{"formula": "ZnO", "sg": "F-43m", "case": "+1.5% uniaxial strain along [111]", "xc": "HSE06@PBE", "calculated smallest valence-to-conduction band gap at the same k-point [eV]": 2.410, "experimental value": "unstrained ZnO (zinc blende, F-43m): band gap = 3.27 eV"}
{"formula": "Ba2FeNbO6", "sg": "P4/mmm", "xc": "HSE06 hybrid DFT", "remark": "not the ground state", "magnetic moment per atom [μB/atom]": 0.50}
{"formula": "HfLi5P3", "sg": "C2/c, No. 15", "case": "under biaxial strain of -1.6% in the (001) plane", "xc": "DFT (PBE)", "lattice constant a [Å]": 13.09, "b lattice parameter [Å]": 5.924, "lattice parameter c [Å]": 8.503, "ρ_calc [g cm⁻³]": 3.247, "mean nearest-neighbour (NN) spacing [Å]": 2.517, "shortest Li nearest-neighbour distance [Å]": 2.487}
{"formula": "GeO6Sr2Zr", "sg": "Fm-3m, No. 225", "xc": "DFT (PBE)", "volume per atom [Å3/atom]": 12.8}
{"formula": "BiBrZn2", "sg": "P3m1, No. 156", "xc": "PBE+D3(BJ)", "remark": "without LO-TO splitting", "maximum zone-center phonon frequency (no LO-TO splitting) [cm^-1]": 194}
{"formula": "thortveitite-type In2Ge2O7", "sg": "C2/m", "case": "at 3 GPa", "xc": "DFT (PBE)", "remark": "doubtful", "harmonic mean of the directional hole effective masses [m0]": 1.274}
{"formula": "GeO3Ti", "sg": "Pm-3m, No. 221", "xc": "DFT (PBE)", "compression modulus [GPa]": 180}
{"formula": "AlBN2", "sg": "P-4m2, No. 115", "case": "+2% biaxial (110) strain at constant perpendicular cell length", "xc": "DFT (PBE)", "conduction-band effective mass [m0]": 0.43}
{"formula": "GaLi2Pt", "sg": "F-43m, No. 216", "case": "under biaxial strain of -3% in the (110) plane", "xc": "SevenNet-l3i5 (machine-learned potential)", "volume per atom [Å3/atom]": 13.4, "experimental value": "unstrained GaLi2Pt (F-43m): volume = 13.97 Å³/atom (diffraction)"}
{"formula": "Sn2Si3CGe4", "sg": "R3m", "xc": "LAK", "ΔHf [eV atom⁻¹]": 0.31}
{"formula": "Ba4BiSb", "sg": "Cmcm, No. 63", "xc": "MACE-MPA-0 (machine-learned potential)", "G_Hill [GPa]": 11.94, "isotropic Young's modulus in the Voigt–Reuss–Hill (VRH) scheme [GPa]": 30.25, "highest Γ-point phonon frequency of the simulation cell [cm^-1]": 92.62, "ΔE relative to the I4mm configuration [meV atom⁻¹]": 3.392}
{"formula": "BaCaF4", "sg": "R-3m", "case": "+2% biaxial strain in the (0001) plane", "xc": "DFT (PBE)", "volume per atom [Å3/atom]": 17.7}
{"formula": "BaHfNbO6Sr", "sg": "P4/nmm, No. 129", "xc": "MACE-MPA-0 (machine-learned potential)", "ΔHf [eV atom⁻¹]": -3.19}
{"formula": "AsGa2P", "sg": "Pmn21, No. 31", "case": "under biaxial strain of -1% in the (001) plane", "xc": "DFT (PBEsol)", "lowest q = 0 optical phonon frequency ν_opt (minus sign if imaginary) [cm^-1]": 68.66}
{"formula": "AuAg2In3", "sg": "Amm2", "xc": "SevenNet-0 (machine-learned potential)", "ΔHf [eV atom⁻¹]": -0.04}
{"formula": "zinc-blende SiGe", "sg": "F-43m", "xc": "DFT (PBE)", "remark": "without LO-TO splitting", "maximum zone-center phonon frequency (no LO-TO splitting) [cm^-1]": 401, "experimental value": "Si0.5Ge0.5 (diamond-type random alloy, Fd-3m): highest zone-centre phonon = 490 cm⁻¹ (film, 300 K, Raman scattering)"}